Calculated properties

Compound	Space group	observed	Method	Atomic volume [Å^3/atom]
brucite magnesium hydroxide	-	volume 8.20 Å³/atom (diffraction)	vdW-DF3-opt2	8.0
vulcanite copper monotelluride	#59	volume 22.45 Å³/atom (diffraction)	HSE06+D3	20.5
tetragonal pentavanadium trisilicide	-	volume 13.21 Å³/atom (diffraction)	PBE+D3	12.5
Ba2InSe5Sm	#36	volume 29.67 Å³/atom (153 K, diffraction)	PBEsol	29.3